- RbNiMoCl6 (space group P2221): r2SCAN+U+rVV10 maximum local moment m_max 2.07 μ_B, volume magnetization μ_0M 0.00 T, energy change from FM to the most stable non-FM ordering -108 meV per magnetic atom
- B2SeS (space group R3m): an optimally tuned hybrid with spin-orbit coupling calculated bandgap 3.18 eV
- HfZrN2 (space group P4/mmm): r2SCAN total magnetic moment per atom 0.00 μB per atom
- Cu2O(PO4) (space group C2/m): r2SCAN total magnetic moment per atom 0.00 μB per atom
- Cs2CuO2 (space group Ibam): r2SCAN+rVV10 V/N 22.0 A^3/atom [experiment: Cs2CuO2 (I4/mmm): volume = 23.03 Å³/atom (diffraction)]
- EuSO4 (space group P21/m): r2SCAN ρ_calc 5.30 g cm⁻³, ΔE vs. competing phases 35 meV/atom, atomization energy per atom 5.07 eV/atom [experiment: EuSO4 (BaSO4 type, Pnma): density = 5.38 g/cm³ (X-ray diffraction)]
- AsSeS (space group P3121): r2SCAN V/N 30.1 A^3/atom
- BaHgOSe (space group P63mc): r2SCAN+rVV10 O p character of the valence band edge 16 %
- PdVAsO6 (space group P312): r2SCAN+U V/N 10.6 A^3/atom
- Ni4MnO5 (space group R-3m): r2SCAN+U ρ_calc 6.48 g cm⁻³, ΔE vs. competing phases 9 meV/atom
- KCo3Se3 (space group Immm): r2SCAN E_form -0.49 eV/atom
- LuCrSe3 (space group Pnma): r2SCAN+rVV10 exchange splitting of the conduction band minimum 0.00 eV
- Tc3Ge (space group R-3m): r2SCAN maximum local moment m_max 0.76 μ_B, volume magnetization μ_0M 0.00 T, magnitude of the spin polarisation of the Fermi-level density of states 0.0 %, energy change from FM to the most stable non-FM ordering -21 meV per magnetic atom
- Sr2MnWO6 (space group R-3): r2SCAN ρ_calc 6.58 g cm⁻³, ΔE vs. competing phases -36 meV/atom, atomization energy per atom 5.97 eV/atom [experiment: Sr2MnWO6 (cubic, (NH4)3FeF6 type, Fm-3m): density = 6.59 g/cm³ (calculated from lattice constant)]
- RaBaPbTeO6 (space group R3): HSE06 calculated direct gap E_g^dir 5.06 eV, ρ_calc 7.62 g cm⁻³, ΔE vs. competing phases 35 meV/atom
- Th7B2C3 (space group P2/m): r2SCAN ρ_calc 10.62 g cm⁻³, ΔE vs. competing phases 25 meV/atom, atomization energy per atom 6.74 eV/atom, density of states at the Fermi energy 0.77 per eV per atom
- SrCa3Sn2 (space group I-42d): r2SCAN ρ_calc 3.28 g cm⁻³, ΔE vs. competing phases 48 meV/atom, atomization energy per atom 3.17 eV/atom
- Cs2AgNbS4 (space group Fddd): r2SCAN+rVV10 E_form -1.22 eV/atom
- LuRhF8 (space group Cccm): r2SCAN ρ_calc 4.84 g cm⁻³, ΔE vs. competing phases 24 meV/atom, atomization energy per atom 4.33 eV/atom
- GdNiCuZnGa2 (space group Cmcm): r2SCAN+rVV10 shear modulus 38 GPa, tensile modulus 102 GPa
- NaLiAl2Te4 (space group I-4), pair: Li Na: a learned potential lowest antisite-pair formation energy from a machine-learning interatomic potential -0.08 eV, E(lowest other small-cell ordering) − E(this ordering) by MLIP -7 meV/atom
- VO (space group Amm2): r2SCAN+U+rVV10 total magnetic moment per atom 0.00 μB per atom
- Ca2MgNi2 (space group P4/mbm): r2SCAN ρ_calc 3.48 g cm⁻³, atomization energy per atom 3.06 eV/atom, density of states at the Fermi energy 0.67 per eV per atom
- Ti2Al (space group Cmmm): r2SCAN total magnetic moment per atom 0.52 μB per atom